First-principles data

Task: estimate the PBE result for W on the Nb site (WNb) in Hf2NbN3 [P-3m1] (1 in 4).
Answer: density of states within about 0.4 eV of the Fermi level 0.352 states/eV per atom

Task: estimate the RPBE result for ScGa2AlO6 [R3] (remark: doubtful).
Answer: hole mass (harmonic mean over directions) 2.024 m_e

Q: What does PBEsol give for a (100)-oriented surface of YNi2B2C [I4/mmm] (3.5 Å film)?
A: The mean distance to the nearest neighbour is 1.799 Å, the distance between the film's outermost nuclei is 1.946 Å and the shortest distance between two atoms is 1.472 Å.

Q: What does PBE give for a (11-20)-oriented surface of SnPbSTe [R3m] (4.4 Å film)?
A: The electron affinity is 3.43 eV.

Q: What does r²SCAN give for La3AgSiS7 [P6_3]?
A: The mean electron mass is 1.03 m_e.

Q: What does r²SCAN give for N on the C site (NC) in Nb2CSn MAX phase [P6_3/mmc] (25% N)?
A: The density of states within about 0.4 eV of the Fermi level is 0.496 states/eV per atom.

Task: estimate the r²SCAN+D3(BJ) result for a (11-20)-oriented surface of CaSiGe [R3m] (5.8 Å film).
Answer: work function 3.64 eV

Task: estimate the r²SCAN result for Hf2Sn2TeS3Se4 [P1].
Answer: volume 32.5 Å³/atom

Q: What does r²SCAN+SOC give for a (100)-oriented surface of TiW [Cmmm] (6.3 Å film)?
A: The work function is 3.82 eV.

Task: estimate the HSE06@PBE result for a (100)-oriented surface of Cd2ZnSe3 [I-4m2] (6.4 Å film).
Answer: ionization energy 6.21 eV

Q: What does LAK give for AgAuRe2O8 [I-4] (remark: doubtful: it includes the strain energy of another functional's geometry)?
A: The energy of formation is -1.39 eV/atom.

Task: estimate the PBE result for PtNiSi2 [Pmn2_1].
Answer: density of states within about 0.2 eV of the Fermi level 0.292 states/eV per atom

Q: What does PBEsol give for Zn substituting for Co in CoNiSi4 [Pmmn] (1 in 4)?
A: The substitution energy is 3.65 eV.

Task: estimate the PBEsol result for a neutral In vacancy in Cu3In2GaSe6 [P-4m2] (24-atom cell).
Answer: largest spin moment on one atom 0.093 μB

Task: estimate the rev-vdW-DF2 result for Ta substituting for Mo in HfMoSe3Te [P3m1] (1 in 4).
Answer: lattice constant a 3.506 Å, lattice constant c 13.32 Å, mean distance from the doped site to its 6 nearest neighbours 2.611 Å and change in volume per atom 0.710 %

Q: What does HSE06@PBE give for the (110) surface of zinc-blende GaP [F-43m] (11.5 Å film)?
A: The calculated smallest direct gap is 2.444 eV.
In experiments on bulk GaP (F-43m), the smallest direct gap is 2.78 eV (298 K, at zone centre).

Q: What does HSE06@PBE give for Bi on the Ge site (BiGe) in GeS2 [C2/m] (1 in 12)?
A: The calculated widest gap near the Fermi level is 1.421 eV, the calculated gap between filled and empty levels is 0.686 eV, the net spin moment of the cell is 0.999 μB and the largest spin moment on one atom is 0.118 μB.
When undoped GeS2 (amorphous) is measured, the optical gap is 3.07 eV.

Task: estimate the HSEsol result for a 2D slab of ZrSn3Se8 [P-3m1] (2 layers).
Answer: calculated smallest direct gap 0.930 eV

Task: estimate the HSE06 result for Pb on the In site (PbIn) in 2H delafossite CuInO2 (1 in 8).
Answer: calculated widest gap near the Fermi level 0.654 eV and calculated gap between filled and empty levels 0.000 eV

Q: What does r²SCAN+D3(BJ) give for a sheet of BeCl2 [P-3m1] (3 layers)?
A: The calculated band gap is 6.52 eV.

Task: estimate the r²SCAN result for the (001) surface of rock-salt AlAs [Fm-3m] (15.9 Å film).
Answer: density of states within about 0.2 eV of the Fermi level 0.379 states/eV per atom

Task: estimate the HSE06@PBE result for a (110)-oriented surface of MgHfN2 [I-42d] (5.1 Å film).
Answer: electron affinity 2.37 eV

Q: What does PBE+D3(BJ) give for a 2D slab of Sn5S9Se [Cm] (2 layers)?
A: The mean distance to the nearest neighbour is 2.587 Å, the height between the outermost atoms is 9.007 Å and the mean spacing of the layers is 5.865 Å.

Task: estimate the r²SCAN result for Au on the Cu site (AuCu) in LaCu2Ge2 [I4/mmm] (1 in 10).
Answer: lattice constant a 4.241 Å, lattice constant c 10.21 Å, mean distance from the doped site to its 4 nearest neighbours 2.574 Å and change in volume per atom 1.606 %

Q: What does PBE give for a (110)-oriented surface of B3 AlP (5.8 Å film) (remark: doubtful: it includes the strain energy of another functional's geometry)?
A: The surface energy is 0.96 J/m2.

Task: estimate the PBEsol result for TiO2(B) [C2/m].
Answer: lattice constant a 12.17 Å, lattice constant b 3.733 Å, lattice constant c 6.535 Å, density 3.737 g/cm³, mean distance to the nearest neighbour 1.851 Å and β of the conventional cell 107.0 °
In experiments on it, a = 12.197, b = 3.754, c = 6.535 Å (on the paper's own axes) and the density is 3.73 g/cm³ (TiO2(B), monoclinic).

Q: What does PBEsol give for Se substituting for Te in SnGeSTe [R3m] (1 in 7)?
A: The substitution energy is -0.27 eV.

Q: What does PET-OMat-S+D3(BJ) (machine-learned potential) give for Zn5S2Te3 [R3m]?
A: The bulk modulus is 55 GPa.

Q: What does revPBE+D3(BJ) give for a (110)-oriented surface of InN [F-43m] (7.1 Å film)?
A: The ionization energy is 5.12 eV.

Q: What does SCAN give for a (010)-oriented surface of In2GaPSb2 [Imm2] (6.7 Å film) (remark: doubtful: it includes the strain energy of another functional's geometry)?
A: The surface energy is 0.57 J/m2.

Q: What does PBE give for hexagonal Ni3N?
A: The density of states within about 0.2 eV of the Fermi level is 0.595 states/eV per atom.

Q: What does PBEsol give for the (110) surface of chalcopyrite CuAlS2 [I-42d] (3.8 Å film)?
A: The ionization energy is 5.93 eV.